BEEF-vdW gives Al2S2Se in Imm2 (remark: without LO-TO splitting) a highest phonon wavenumber at q = 0 (without LO–TO splitting) of 430 cm⁻¹. DFT-LDA gives 3R-WS2 an atomic volume of 17 Å3/atom. In experiments on it, the volume is 17.74 Å³/atom (diffraction). v2-sregTM predicts that V5Pt in Cmmm (on the lattice of V5Ni) has a density of states N(E) averaged over approximately EF ± 0.2 eV of 0.798 states/eV per atom. DFT (PBEsol) gives Ca2MgPd2 in Immm (+1.6% equibiaxial strain in (001)) a frequency of the lowest Γ-point optical mode (negative values denote imaginary frequencies) of 96.83 cm⁻¹.